{"formula": "PdPt5Ge3", "sg": "Amm2", "case": "+3.6% shear strain between [100] and [001]", "xc": "GGA-PBEsol", "density of states within about 0.2 eV of the Fermi level [states/eV per atom]": 0.213, "energy relative to the unstrained cell [meV/atom]": 4.712, "shear stress [GPa]": 2.759}
{"formula": "cubic ZnS", "xc": "B3LYP", "theoretical smallest direct gap [eV]": 3.419, "experiment": "band gap 3.6 eV (sphalerite)"}
{"formula": "cubic Pt3Au", "sg": "Pm-3m", "xc": "AM05", "volume [Å³/atom]": 15}
{"formula": "orthorhombic SrBaTi2O6", "sg": "Amm2", "xc": "SCAN", "theoretical band gap [eV]": 2.5, "experiment": "SrBaTi2O6 (alloy, Pm-3m): band gap 3.46 eV (film, optical absorption edge)"}